DFT results

1. Ti2O, (10-11) film, about 11 Å thick, with Ni for the outermost Ti: r2SCAN meta-GGA theoretical VBM–CBM gap 0.00 eV
2. low quartz (SiO2), (0001) facet, thickness t = 9.1 Å: r2SCAN meta-GGA theoretical VBM–CBM gap 4.31 eV [experiment: bulk SiO2 (quartz, P3121): band gap 9.0 eV (approximate)]
3. (001) r-TiAl2 surface, thickness t = 18.1 Å: DFT (PBEsol) theoretical VBM–CBM gap 0.00 eV
4. InGaN2 (R3m), (11-20) surface, 8.5 Å film: HSE06@PBE theoretical VBM–CBM gap 1.43 eV [experiment: In0.5Ga0.5N (alloy, wurtzite, P63mc): band gap 1.75 eV (film, 295 K, optical absorption)]
5. PdPtAsI (R3m), two-dimensional structure, layer count 3: optB88-vdW theoretical VBM–CBM gap 0.00 eV
6. (11-20) Na3I2Br surface (P-6m2), thickness t = 4.3 Å: r2SCAN+D4 theoretical VBM–CBM gap 4.77 eV
7. (11-20) HfMoCN surface (P3m1), thickness t = 4.4 Å: DFT-LDA theoretical VBM–CBM gap 0.00 eV
8. Hf2Zr2S4TeSe3, sheet: HSEsol theoretical VBM–CBM gap 0.62 eV
9. WSSe (P-3m1), two-dimensional structure, 1-layer: PBE0@PBE theoretical VBM–CBM gap 2.96 eV [experiment: WSSe (P3m1): optical gap 1.84 eV (film, 1 layer, photoluminescence band centre)]
10. (10-10) SnPb2SeTe2 surface (P-3m1), thickness t = 11.5 Å: DFT (PBEsol) theoretical VBM–CBM gap 0.30 eV
11. tellurobismuthite (Bi2Te3), two-dimensional structure, layer count 2: HSE06@PBE theoretical VBM–CBM gap 0.99 eV [experiment: Bi2Te3 (rhombohedral tetradymite, R-3m): band gap 0.14 eV (film, 10 layers, 300 K, ARPES)]
12. (100) Zn5SeTe4 surface (I-4), thickness t = 9.5 Å: DFT (PBE) theoretical VBM–CBM gap 1.37 eV